compound; symmetry; case; observed; theory; result
LiCuAl2Se4; I-4; -; -; vdW-DF2; calculated bandgap energy 1.33 eV
Ba2TiFeO6; Fm-3m; -; -; DFT-LDA; calculated bandgap energy 0.00 eV
C49 zirconium disilicide; -; -3% biaxial strain in the (001) plane; "ZrSi2 (Cmcm): a = 3.72, b = 14.76, c = 3.67 Å (diffraction, on the paper's own axes); unstrained ZrSi2 (orthorhombic, Cmcm): density 4880 kg/m³, or 4.88 g/cm³"; r2SCAN meta-GGA; "unit-cell edge length a 3.578 Å; cell length b 14.42 Å; cell parameter along the c axis 3.727 Å; density 5.093 g/cm3; mean NN distance 2.558 Å; minimum first-shell distance around Zr 2.691 Å"
Ta6GaSi; Pm-3; -; -; HSE06 hybrid DFT; formation energy -0.23 eV per atom
HfGe2N4; I-42d; -; -; HSE06+BSE; index of refraction at 589 nm (excitons included) 2.620
Fe7Al2; P-3m1; at 6 GPa; -; r2SCAN meta-GGA; "unit-cell edge length a 4.047 Å; cell parameter along the c axis 7.374 Å; density 7.063 g/cm3; mean NN distance 2.418 Å; minimum first-shell distance around Fe 2.368 Å; d_max from Fe to its first coordination shell 2.882 Å"
ScPtAs; F-43m; -; -; LAK; V/N 19.8 A^3/atom
NaLa2TaO6; P2_1/c; -1.6% biaxial strain in the (010) plane; -; CHGNet 0.3.0 (machine-learned potential); "E(ε) − E(0) 2.920 meV per atom; half-trace of the in-plane stress tensor (compression negative) -2.167 GPa"
LiSc2TaO6; R3; +1.5% biaxial strain in the (0001) plane; -; DFT (PBEsol); calculated minimum direct band gap 4.225 eV
ordered TaSi1.5Ge0.5C2; I-4m2; -4.5% biaxial strain in the (110) plane; -; MS-PBEl; calculated bandgap energy 0.00 eV
cobalt monogermanide; Pnma; -; -; DFT-LDA; V/N 12.5 A^3/atom
InGa3NP2As; Pmm2; -; -; CAM-B3LYP; calculated minimum direct band gap 3.222 eV